Calculated properties

* GeSi2N4 (space group P21/m), (010) surface, 4.4 Å film: HSE06@PBE theoretical minimum direct band gap 2.020 eV
* rocksalt indium nitride, (001) slab, t_film = 7.0 Å: DFT-LDA (remark: doubtful) work function Φ 4.72 eV
* LaNbO4 (space group I41/a): PET-OMAD-S (machine-learned potential) V/N 14.2 Å3/atom [observed: LaNbO4 (C2/c): volume 13.95 Å³/atom (diffraction)]
* trirutile magnesium tantalate: DFT (PBEsol) cell parameter a 4.733 Å, lattice constant c 9.187 Å, crystal density 7.780 g/cm3, mean nearest-neighbor separation 1.992 Å, minimum distance between any two atoms 1.976 Å [observed: a = 4.713, c = 9.187 Å (trirutile)]
* TiSi4C5 (space group R3m): DFT (PBEsol) cell parameter a 3.113 Å, lattice constant c 38.72 Å
* wurtzite CdTe (space group P63mc), (10-10) surface, 15.9 Å film: r2SCAN+D4 electron affinity 3.98 eV [observed: CdTe (F-43m): electron affinity 4.5 eV (300 K)]
* monoclinic Sb4S3SeTe2 (space group Pm, #6): PBE+D3(BJ) formation energy per atom -0.23 eV per atom
* cubic CoAu3 (space group Pm-3m, #221): EAM (force field) (remark: not the ground state) incompressibility 180 GPa
* KSnAs, slab model of the (10-10) surface, thickness t ≈ 7 Å: WC E_vac − E_VBM 3.19 eV
* 1T-TaS2 (space group P-3m1), sheet, 1 layer: PBE+D3(BJ) DOS near EF (about ±0.2 eV) 0.491 states/eV per atom
* hexagonal gallium(II) sulfide, two-dimensional crystal, 1 monolayer: PBE0@PBE theoretical energy gap 4.00 eV [observed: GaS (hexagonal layered, P63/mmc): optical gap 3.02 eV (few layers, film, 2 layers, UV-visible absorption spectroscopy)]
* tetragonal tungsten digermanide (WGe2) (space group I4/mmm, #139), neutral interstitial H atom, 48-site supercell, μ_W at the W-rich limit: r2SCAN meta-GGA formation enthalpy 1.28 eV
* rhombohedral magnesium (Mg) (space group R-3m, #166), (10-11) slab, t_film = 11.0 Å: DFT-LDA surface formation energy 0.78 J m⁻² [observed: Mg (P63/mmc): mean surface energy 0.79 J/m²]
* monoclinic HfGe2Si3N8 (space group C2, #5): PBE0@PBE theoretical largest energy gap near the Fermi level 4.156 eV, theoretical energy gap between occupied and unoccupied states 4.156 eV
* monoclinic GST (Ge2Sb2Te5) (space group Cm, #8), (010) slab, t_film = 9.0 Å: DFT-LDA (remark: doubtful: it includes the strain energy of another functional's geometry) surface formation energy 0.29 J m⁻²
* tetragonal Mn2FeCo (space group P4mm, #99), substitutional Ni impurity at the Co site, 12.5% Ni substitution: DFT (PBE) cell parameter a 2.812 Å, lattice constant c 5.793 Å, average nearest-neighbor distance at the 8-coordinate dopant site 2.479 Å, relative change in mean atomic volume 0.115 %
* θ-alumina, (100) slab, t_film = 22.9 Å: DFT (PBEsol) surface formation energy 0.77 J m⁻² [observed: Al2O3 (phase not stated): mean surface energy 0.905 J/m² (polycrystal)]
* orthorhombic chromium(II) iodide, two-dimensional crystal, 1 monolayer: DFT-LDA (remark: doubtful: it relaxed to a cell whose proportions differ from the given one's by over 8%) net magnetization 1.33 μB per atom
* ScBiSb2Te6, neutral Te monovacancy (site 2 of 6) in a sheet, 20-atom supercell: DFT (PBEsol) (remark: doubtful) electron affinity 4.68 eV
* rhombohedral Zr4C3N (space group R-3m, #166), substitutional P impurity at the C site (site 2 of 2), substitution level 1/12: DFT (PBEsol) cell parameter a 3.312 Å, lattice constant c 32.38 Å, average nearest-neighbor distance at the 6-coordinate dopant site 2.450 Å, relative change in mean atomic volume 2.413 %
* HfTa2C3 (space group C2/m), Nb substituting for Ta, 1 in 10: r2SCAN meta-GGA ΔE_sub 0.11 eV
* hexagonal K2Be2AsP (space group P-6m2, #187), (11-20) slab, t_film = 5.7 Å: HSE06@PBE theoretical energy gap 2.17 eV
* BaGa2Au3 (space group P-3m1): r2SCAN+D3(BJ) (remark: doubtful: it includes the strain energy of another functional's geometry) ΔE_mix vs. P6/mmm BaGa5 and P6/mmm BaAu5 -179.2 meV/atom
* Ge3Si6C (space group Cm), (010) surface, 3.8 Å film: DFT (PBEsol) theoretical minimum direct band gap 0.723 eV